Computed values

DFT-PBE predicts that PtTi3GeSi3 (Pm) (on the lattice of PtNi3GeSi3) has an electronic density of states at the Fermi level N(EF) of 0.791 states/eV per atom.
DFT-PBE predicts that ZrTi₃O₈ (Cm) (at 5 gigapascals) (remark: doubtful) has a me* of 2.15 m₀.
DFT-r2SCAN gives BaSb₂ (P6/mmm) a ρ of 5.753 g/cm^3, a mean distance to the closest neighbouring atom of 3.261 Å, a lattice parameter along the a axis of 5.170 Å, a length of lattice vector c of 4.748 Å and a mean distance d_avg of the 3 nearest atoms from the Sb site of 2.985 Å.
Stillinger-Weber (force field) predicts that ZnS (P63mc) (at 12 GPa, started as wurtzite) has a ΔH relative to R3m of 0.00 meV per atom.
PW91 predicts that TlInTe₅ (I4̄) (I4̄ configuration, 33% heteroatomic pairs) (remark: doubtful: it includes the strain energy of another functional's geometry) has a ΔHf of -0.1 eV atom⁻¹.
DFT-PBEsol predicts that chalcopyrite CuAlSe₂ (I4̄2d) (biaxial ε∥ = -1.5%, (001) plane) has a ΔE vs. the undeformed cell of 2.559 meV per atom and a mean in-plane stress (negative in compression) of -1.262 GPa.
GFN1-xTB (tight binding) gives SnGeSi₆ (P4̄2m) (at 2 gigapascals) (remark: without LO-TO splitting) a highest-frequency Γ mode without LO–TO splitting of 464 cm-1.
DFT (LDA) predicts that a 2D sheet of MoTe₂ (εxx = +6%, other strain components zero, x ∥ shortest lattice vector) has an E_vac − EF of 5.0 eV.
GFN1-xTB (tight binding) predicts that ZrNi6Si6 (P6/mmm) has an atomic volume of 14 Å³/atom.
DFT-PBEsol predicts that Ru₂PtAg (P3m1) (at 8 gigapascals) has an average DOS within approximately ±0.4 eV of the Fermi level of 0.657 states/eV per atom.
PET-OMat-S (machine-learned potential) predicts that hcp Ag (P63/mmc) (+0.75% biaxial strain in the (0001) plane) has a ΔE vs. the undeformed cell of 0.913 meV per atom and a mean in-plane stress (negative in compression) of 1.015 GPa.
DFT-PBEsol gives B₂NP (P4̄m2) an elastic stiffness constant C33 of 504.7 GPa, an elastic stiffness constant C44 of 248.6 GPa, a Poisson's ratio (Voigt–Reuss–Hill average) of 0.147, a HV (empirical estimate) of 32.39 GPa, a longitudinal acoustic velocity (polycrystalline average) of 12.70 km/s and a transverse elastic wave velocity in the polycrystal of 8.173 km/s.
r2SCAN+D3(BJ)-ATM gives MgIn2HfO6 (P-3m1) (+2.25% uniaxial strain along [11-20], other dimensions held) a me* of 0.33 m₀.
In the lab, LaPt2Si2 (CaBe2Ge2 type, P4/nmm) shows a band gap of 0 eV (a metal, no gap). r2SCAN+D3(BJ)-ATM predicts that LaPt₂Si₂ (I4/mmm) has a calculated E_gap of 0.0 eV.
PET-MAD-S 1.6 (machine-learned potential) gives Ni₄SiGe₃ (Pm) (biaxial ε∥ = -1%, (001) plane) an atomic volume of 13 Å³/atom.
DFT-PBE gives CdZnSn₂O₆ (R3) (biaxial ε∥ = -0.8%, (0001) plane) a strain perpendicular to the (0001) plane of 0.745 %.
PET-OMat-S (machine-learned potential) gives SnSiO₄ (Cmmm) (biaxial ε∥ = -3%, (001) plane) a ΔE vs. the undeformed cell of 23.64 meV per atom and a mean in-plane stress (negative in compression) of -12.97 GPa.
DFT-HSE06 gives ZrVS₄ (P3̄m1) (biaxial ε∥ = +1%, (0001) plane) a calculated E_gap of 0.0 eV.
MACE-MPA-0 (machine-learned potential) predicts that Sn₂Si₃Ge₅ (I4̄m2) (ε_biax = +3% in the (100) plane, all other strains zero) has a ΔE vs. the undeformed cell of 17.86 meV per atom and a mean in-plane stress (negative in compression) of 3.578 GPa.
DFT-r2SCAN predicts that Al₆PAs₂Sb₃ (P3m1) (remark: without LO-TO splitting) has a highest-frequency Γ mode without LO–TO splitting of 431 cm-1.
CHGNet 0.3.0 (machine-learned potential) predicts that SrCaZrMoO₆ (Pmmm) has an atomic volume of 14 Å³/atom.
DFT-PBE predicts that Rb₅AuSb₂ (R3̄m) has a ΔHf of -0.4 eV atom⁻¹.
In the lab, K5AuO2I2 (Pbam) at ambient pressure shows a volume of 27.84 Å³/atom (diffraction). WC predicts that K₅AuO₂I₂ (Pbam) (at 1 gigapascals) has an atomic volume of 26 Å³/atom.
DFT-PBEsol predicts that TiSO₅ (Pnma) (at 6 gigapascals) has a maximum first-shell Ti–neighbour separation r_max of 2.041 Å and a change in cell volume of -5.650 %.